Computed values

We ran PBE+D3 on a 2D slab of GaS (in the GaSe lattice) and found that its EA is 4.70 eV.
When monoclinic GeSiN2O in P2_1, #4 (ε_biax = -1% in the (100) plane) is calculated with DFT (LDA), the energy relative to the unstrained structure is 1.874 meV atom⁻¹ and the average in-plane stress (σ_xx + σ_yy)/2 (tensile > 0) is -2.293 GPa.
We ran SevenNet-0 (machine-learned potential) on monoclinic ZnMgSiSe4 in C2/m, #12 (remark: without LO-TO splitting) and found that its highest optical phonon frequency at Γ is 385 cm-1.
When In2AlP2As in P3m1 is calculated with GFN1-xTB (tight binding), the mean atomic volume is 24.8 A^3/atom.
We ran DFT (r2SCAN) on TiWO4 in I-4m2 and found that its D_calc is 7.491 g cm⁻³, its mean NN distance is 1.952 angstrom, its a-axis lattice constant is 3.901 angstrom, its unit cell dimension c is 8.613 angstrom and its mean bond length between the Ti site and its 6 nearest neighbours is 2.002 angstrom.
We ran DFT-PBE on orthorhombic OsNa2Cl3Br3 in Fmm2, #42 and found that its D(E) averaged from about 0.2 eV below to about 0.2 eV above E_F is 0.504 states/eV per atom, its spin polarization near the Fermi level is -99.34 % and its maximum local spin moment is 1.460 μB.
When LaZn2Si2 in Imm2 is calculated with DFT-PBEsol, the calculated VBM–CBM gap is 0.00 eV.
We ran DFT (r2SCAN) on AgCo in P-6m2 and found that its magnetic moment is 0.90 Bohr magnetons per atom.
We ran DFT-PBEsol on monoclinic Zn2CdMg3O6 in Cm, #8 (+2% equibiaxial strain in (001), other strain components zero) and found that its energy relative to the unstrained structure is 7.742 meV atom⁻¹ and its average in-plane stress (σ_xx + σ_yy)/2 (tensile > 0) is 4.819 GPa.
We ran PBE+D3(BJ) on CuP2SbSe6 in C2 and found that its hole conductivity effective mass (directional harmonic mean) is 0.576 m_0.
When hexagonal LaB2 in P6/mmm, #191 (ε_biax = +1.5% in the (11-20) plane) is calculated with DFT-PBEsol, the out-of-plane strain normal to (11-20) is -1.719 %.
We ran r²SCAN+rVV10 on stannite SnMnCu2S4 in I-42m, #121 and found that its D(E) averaged from about 0.2 eV below to about 0.2 eV above E_F is 0.034 states/eV per atom, its spin polarization near the Fermi level is 18.07 % and its maximum local spin moment is 4.293 μB. Measurements on it find an ordered moment of 4.28 μB (single crystal, for Mn, 2 K, single-crystal neutron diffraction).
When orthorhombic Al3AsSb2 in Imm2, #44 is calculated with DFT (r2SCAN), the E_form is -0.36 eV/atom.
We ran DFT-PBE on monoclinic NbTaO5 in Pm, #6 (ε_biax = +2.4% in the (010) plane) and found that its a-axis lattice constant is 3.959 angstrom, its b is 3.845 angstrom, its unit cell dimension c is 7.005 angstrom, its D_calc is 5.730 g cm⁻³, its mean NN distance is 1.922 angstrom and its minimum first-shell distance around Ta is 1.932 angstrom.
When orthorhombic SiO2 in C222_1, #20 (ε_biax = -1.5% in the (100) plane) is calculated with DFT (r2SCAN) (remark: doubtful), the hole conductivity effective mass (directional harmonic mean) is 2.510 m_0.
When MnP-type PdGe in Pnma, #62 (ε_biax = -2% in the (010) plane) is calculated with DFT-PBEsol, the largest Pd–ligand distance in the first coordination shell is 2.933 angstrom and the out-of-plane strain normal to (010) is 2.934 %.
We ran PET-OMat-S+D3(BJ) (machine-learned potential) on cubic Al4FeHgSe8 in F-43m, #216 (ε_biax = +1.5% in the (001) plane) and found that its mean atomic volume is 22.0 A^3/atom.
When a 2D slab of ZrHfS3Se is calculated with DFT (LDA), the EA is 5.53 eV.
We ran DFT-PBE on tetragonal Ni2CoSi6 in I4/mmm, #139 (ε_biax = +1% in the (110) plane) and found that its out-of-plane strain normal to (110) is -1.115 %.
When cubic In3BP4 in P-43m, #215 (0.5 GPa) is calculated with GFN1-xTB (tight binding), the mean atomic volume is 22.2 A^3/atom.
We ran DFT-PBE on NdFeSi in P4/nmm (-4.5% biaxial strain in the (001) plane) (remark: doubtful) and found that its mean atomic volume is 18.3 A^3/atom.
When monoclinic SnGe5Se2Te4 in Cm, #8 ([001] axis strained uniaxially by +1%) is calculated with DFT (LDA), the calculated VBM–CBM gap is 0.30 eV.
When WMo3Te8 in Imm2 (-1.5% biaxial strain in the (010) plane) is calculated with rev-vdW-DF2 (remark: doubtful), the energy relative to the unstrained structure is 5.682 meV atom⁻¹.
When trigonal AgPtRu2 in P3m1, #156 (4 GPa) is calculated with DFT (LDA), the D(E) averaged from about 0.4 eV below to about 0.4 eV above E_F is 0.657 states/eV per atom.